Simulation summary

When La2Zr2O7 in Fd-3m (+1.2% biaxial strain in the (111) plane) is calculated with HSE06+BSE (remark: doubtful), the binding energy of the lowest Q = 0 exciton is 0.460 eV and the index of refraction n at a wavelength of 589 nm accounting for electron-hole attraction is 2.143.

We ran rev-vdW-DF2 on ZrSnS₄ in Imm2 and found that its enthalpy of formation is -1.1 eV atom⁻¹.

When Be2Zn2STe3 in Pmm2 is calculated with DFT (r2SCAN), the hole eff. mass (directional harmonic avg.) is 0.318 mₑ and the median energy of optical transitions is 5.522 eV.

When Pb₃Ag₂Zn₂P₄ in P-3m1 (lattice fixed to that of Ca₃Ag₂Zn₂P₄) is calculated with hybrid DFT (HSE06), the DOS within ~0.4 eV of EF is 0.065 states/eV per atom.

Experimentally, VPd3 (I4/mmm) has a bulk modulus of 180.3 GPa (ultrasonic sound velocities at 10 MHz). When VPd₃ in P6₃/mmc is calculated with DFT (PBEsol), the bulk modulus K is 215 GPa.

We ran SevenNet-0 (machine-learned potential) on CsTlSe in P4/nmm (remark: doubtful: it relaxed to a cell whose proportions differ from the given one's by over 8%) and found that its cell volume per atom is 39 Å3/atom.

When PtPdSi₂ in Pmc2₁ is calculated with DFT (r2SCAN), the enthalpy of formation is -0.6 eV atom⁻¹.

We ran hybrid DFT (HSE06) on ilmenite-type ZnSiO₃ (+3.6% uniaxial deformation along [0001]) and found that its mean strain normal to the load axis is -0.421 %.

When Pb₂ZnO₂Cl₂ in C2/m ((001) in-plane biaxial strain of +3%) is calculated with rev-vdW-DF2, the cell volume per atom is 21 Å3/atom.

We ran DFT (PBEsol) on AgCdSbS₄ in P1 and found that its cell volume per atom is 25 Å3/atom.

When Pb₃CdSe₄ in P4/mmm (uniaxially strained by -4.5% along [110], zero transverse strain) is calculated with GFN1-xTB (tight binding), the ΔE vs. the undeformed cell is 40.19 meV/atom and the uniaxial stress (+ tensile, − compressive) is -11.86 GPa.

We ran DFT (PBEsol) on Ag9Li in Pmmm and found that its cell volume per atom is 16 Å3/atom.

We ran WC on NiAg8In5 in Amm2 (remark: doubtful: it includes the strain energy of another functional's geometry) and found that its enthalpy of formation is 0.0 eV atom⁻¹.

We ran revTPSS on CuIn₆Sb₂ in P-62m (remark: doubtful) and found that its DOS within ~0.2 eV of EF is 0.462 states/eV per atom.

When Ba₂Pt₃AgSn₄ in P-4m2 is calculated with AM05, the cell volume per atom is 24 Å3/atom.

When NbO2 in I41/amd is calculated with r2SCAN+SOC, the DOS within ~0.2 eV of EF is 0.240 states/eV per atom and the relative energy vs. the I41/a polymorph is 67.70 meV/atom.